Q: What does MACE-MPA-0 (machine-learned potential) give for tetragonal Cu3AsS4?
A: The isotropic shear modulus μ (Hill approximation) is 24.42 GPa, the VRH Young's modulus is 64.74 GPa, the elastic stiffness constant C11 is 81.53 GPa, the elastic stiffness constant C12 is 53.62 GPa, the elastic stiffness constant C13 is 51.78 GPa and the elastic stiffness constant C33 is 79.54 GPa.
Measurements on Cu3AsS4 (phase not stated) find a shear modulus of 47.5 GPa (298 K, ultrasound) and a Young's modulus of 132 GPa (298 K).

Q: What does PET-OMat-S+D3(BJ) (machine-learned potential) give for Mg3HgZn2S2Se4 in P1?
A: The isotropic shear modulus μ (Hill approximation) is 18.47 GPa, the VRH Young's modulus is 49.90 GPa, the Γ-point frequency of the computational cell's topmost phonon branch is 350.3 1/cm, the Mg2ZnSSe2–Hg2ZnSSe2 mixing energy (Imm2 endmembers as reference) is 1.595 meV atom⁻¹, the isotropic Poisson ratio (VRH) is 0.351 and the longitudinal sound speed in the polycrystalline material is 4.218 km/s.

Q: What does PET-OMAD-S (machine-learned potential) give for In4GaPSb4 in R3m?
A: The isotropic shear modulus μ (Hill approximation) is 21.80 GPa, the VRH Young's modulus is 56.35 GPa, the elastic stiffness constant C11 is 77.73 GPa, the elastic stiffness constant C12 is 29.56 GPa, the elastic stiffness constant C13 is 26.19 GPa and the elastic stiffness constant C33 is 88.15 GPa.

Task: estimate the PET-OMAD-S (machine-learned potential) result for titanium aluminum carbide (Ti3AlC) in Pm-3m.
Answer: isotropic shear modulus μ (Hill approximation) 91.84 GPa, VRH Young's modulus 228.5 GPa, elastic stiffness constant C11 308.2 GPa, elastic stiffness constant C12 68.88 GPa, elastic stiffness constant C44 76.86 GPa and isotropic Poisson ratio (VRH) 0.244
Experimentally, Ti3AlC (Pm-3m) has a shear modulus of 83.4 GPa (powder), a Young's modulus of 208.9 GPa (powder) and a Poisson's ratio of 0.25 (powder).